Calculated properties

At the r2SCAN level, SiC [P3m1] shows a calculated bandgap of 2.1 eV. In the lab, SiC (6H, P63mc) shows a band gap of 3.02 eV (indirect).

At the rev-vdW-DF2 level, ordered GeS$_{0.5}$Te$_{0.5}$ [Cm] (ε_[100] = +1.2%, uniaxial) shows a strain energy of 0.346 meV atom⁻¹ and a uniaxial stress (tension positive) of 0.362 GPa.

At the PBE+D3(BJ) level, Sc$_{2}$HgO$_{2}$Te$_{2}$ [R3m] shows a formation energy per atom of -1.3 eV atom⁻¹.

According to PBE, Sc$_{2}$GaN$_{3}$ [C2/m] (ε_[100] = -3%, uniaxial) has a maximum first-shell Ga–neighbour separation r$_{max}$ of 2.337 Å and an average strain perpendicular to the loading direction of 0.749 %.

At the LAK level, Ba$_{2}$LaIrO$_{6}$ [Fm$\bar{3}$m] shows a calculated bandgap of 0.0 eV.

At the PBEsol level, wurtzite zinc monoxide [P6$_{3}$mc] (ε = +3% along [0001], all other strain components zero) shows a calculated E$_{g}$ (direct) of 0.607 eV. Experimentally, unstrained ZnO (adamantine, P63mc) has a band gap of 3.3 eV (300 K).

According to PET-OMat-S (machine-learned potential), hexagonal-diamond germanium [P6$_{3}$/mmc] ((10$\bar{1}$0) in-plane biaxial strain of +3.6%) has a strain energy of 22.59 meV atom⁻¹ and an average in-plane stress (tensile positive) of 4.064 GPa.

According to PBEsol, Ni6GaAl [P4/mmm] (-2% biaxial strain in the (001) plane) has a DOS within ~0.2 eV of E$_{F}$ of 0.939 states/eV per atom, a spin polarisation of the electronic states near the Fermi level of -36.37 %, a largest local magnetic moment (spin contribution) of 0.226 μ_B, a strain energy of 6.909 meV atom⁻¹ and an average in-plane stress (tensile positive) of -5.042 GPa.

At the PBE level, Na$_{3}$CaBiSe$_{4}$ [P$\bar{4}$3m] shows an electron effective mass of 0.61 m_e.

According to PBE+D3(BJ), ordered HfS$_{0.5}$Se$_{1.5}$ [P3m1] ((0001) in-plane biaxial strain of -1.5%) has a strain component in the direction normal to (0001) of 0.554 %.

According to ADP (force field), fcc copper has a compression modulus of 140 GPa. In the lab, it shows a bulk modulus of 137 GPa (300 K).

According to LDA, ordered Mg$_{0.5}$Zn$_{0.5}$O [R$\bar{3}$m] has a calculated E$_{g}$ (direct) of 2.253 eV. When Mg0.5Zn0.5O (alloy, P63mc) is measured, the band gap is 4.5 eV (film).

At the HSE06 level, 1T-HfS2 [P-3m1] (+2.25% shear strain between [1-100] and [11-20]) shows a calculated bandgap of 1.6 eV. In experiments on unstrained HfS2 (CdI2-type layered hexagonal, P-3m1), the band gap is 2.01 eV (single crystal, 300 K, optical absorption).

According to PBE, In$_{4}$NPAs$_{2}$ [R3m] (ε_[0001] = -1.5%, uniaxial) has a volume of 25 Å³/atom.

At the B3LYP level, ordered InSe$_{0.75}$S$_{0.25}$ [P3m1] shows a calculated bandgap of 1.5 eV.

At the PBEsol level, InFe3O6 [R3] (-1% biaxial strain in the (0001) plane) shows a magnetic moment per atom of 0.5 μB per atom.